Computed values

According to r2SCAN, AlPb11S4Se4Te4 [P3m1] (remark: doubtful: the moment doesn't fit the electron count, so bands are partly filled on this k-mesh) has a largest single-site spin moment (m_max) of 0.085 μ_B. At the LDA level, an isolated sheet of Bi2MnSe2Te2 [R-3m] (layer count 1) shows a largest single-site spin moment (m_max) of 4.173 μ_B. At the PBEsol level, a neutral vacancy on the boron sublattice (V_B) in kotoite (B2Mg3O6) (44-atom simulation cell) (remark: doubtful) shows a largest single-site spin moment (m_max) of 0.778 μ_B. At the PBEsol level, Ni2O4Ti [Fd-3m] shows a largest single-site spin moment (m_max) of 1.497 μ_B. According to r2SCAN, N substituting for O in YAlO3 [R-3c] (16.7% N) (remark: doubtful) has a largest single-site spin moment (m_max) of 0.525 μ_B. According to PBE, a slab cut parallel to the (111) plane of FeNi3 (~8 Å thick, outermost Ni replaced by Pd) has a largest single-site spin moment (m_max) of 3.041 μ_B. According to PBEsol, CrMgO4V [Imma] has a largest single-site spin moment (m_max) of 2.642 μ_B. At the PBE level, an isolated sheet of Cl3Cr shows a largest single-site spin moment (m_max) of 2.694 μ_B and an average two-dimensional elastic modulus E_2D of 34.92 N/m. According to PBE, vanadium replacing titanium (site 1 of 2) in ordered Hf0.25Ti0.75O2 [Immm] (1 out of 9) (remark: doubtful: the run may have ended in a false, metastable or unconverged electronic or spin state) has a largest single-site spin moment (m_max) of 1.010 μ_B. According to PBEsol, Al4CdCuO8 [F-43m] has a largest single-site spin moment (m_max) of 0.602 μ_B and an alloy formation enthalpy from the Fd-3m parent compounds CuAl2O4 and CdAl2O4 of 15.11 meV/atom. According to PBE, the (001) surface plane of MnS2 [Pa-3] (5.4 Å thick film) has a largest single-site spin moment (m_max) of 2.844 μ_B. According to PBE, orthorhombic O3RuSr (remark: doubtful: differences from other cells or methods may come from unequal k-meshes, smearings or other settings) has a largest single-site spin moment (m_max) of 1.092 μ_B. When O3RuSr (Pnma) is measured, the ordered moment is 1.4 μB (for Ru, neutron powder diffraction). According to TPSS, F6KRb2V [Fm-3m] has a largest single-site spin moment (m_max) of 1.852 μ_B. At the PBE+D3(BJ) level, an isolated sheet of Br2Cr [C2/m] (2L) (remark: not the ground state) shows a largest single-site spin moment (m_max) of 3.478 μ_B. At the BLYP+D3 level, a neutral vacancy on the germanium sublattice (V_Ge) in gamma-GeMg2O4 (28-atom simulation cell) (remark: doubtful: the cell, or its vacuum, may be too small for this result) shows a largest single-site spin moment (m_max) of 0.829 μ_B. At the SCAN level, O8RuTaZr2 [Imm2] shows a largest single-site spin moment (m_max) of 0.825 μ_B. At the HSE06 level, hexagonal Cl3Gd shows a largest single-site spin moment (m_max) of 6.862 μ_B. At the rev-vdW-DF2 level, Cl6FeTi [R3] shows a largest single-site spin moment (m_max) of 3.530 μ_B. At the PBE level, oxygen replacing nitrogen (O_N) (site 3 of 4) in CN4Ti4V [R3m] (with 25% oxygen) (remark: doubtful) shows a largest single-site spin moment (m_max) of 1.363 μ_B. According to PBE, the (010) surface of LiLa2RuO6 [P21/c] (11.6 Å film) (remark: not the ground state) has a largest single-site spin moment (m_max) of 1.457 μ_B. According to r2SCAN, the (11-20) surface plane of ClFTi [P63/mmc] (8.1 Å thick film) has a largest single-site spin moment (m_max) of 0.860 μ_B. At the PBEsol level, CoNiTi2O6 [R3] shows a largest single-site spin moment (m_max) of 2.464 μ_B. According to PBEsol, the (101) surface plane of Co2P2Sr [I4/mmm] (3.5 Å thick film) has a largest single-site spin moment (m_max) of 0.644 μ_B. According to HSE06, O7Ru2Y2 pyrochlore has a largest single-site spin moment (m_max) of 1.221 μ_B. When O7Ru2Y2 (Fd-3m) is measured, the ordered moment is 1.36 μB (for Ru, roughly, by neutron scattering). According to r2SCAN+rVV10, manganite (HMnO2) has a largest single-site spin moment (m_max) of 3.205 μ_B. At the r2SCAN level, aluminum replacing tin (Al_Sn) in ordered Sn0.25Si0.75C [P-43m] (1 out of 8) shows a largest single-site spin moment (m_max) of 0.042 μ_B. At the PBE level, O4TaV [I-4m2] shows a largest single-site spin moment (m_max) of 1.823 μ_B. According to HSEsol, the (0001) surface plane of Fe2O3 [R-3c] (4.4 Å thick film) has a largest single-site spin moment (m_max) of 3.530 μ_B. According to HSE06, CrPS4 [C2/m] has a largest single-site spin moment (m_max) of 3.061 μ_B. As measured, CrPS4 (C2/m) has an ordered moment of 2.8 μB (for Cr, 3 K, neutron powder diffraction). According to PBE, a neutral Ga-on-P antisite in AlGaP2 [P-4m2] (32-atom cell) has a largest single-site spin moment (m_max) of 0.314 μ_B. According to PBE, Cs2NaFeF6 [Fm-3m] has a largest single-site spin moment (m_max) of 4.300 μ_B. According to r2SCAN, a neutral vacancy on the germanium sublattice (V_Ge) in Ge2N4Si [I-42d] (28-atom simulation cell) (remark: doubtful) has a largest single-site spin moment (m_max) of 0.544 μ_B.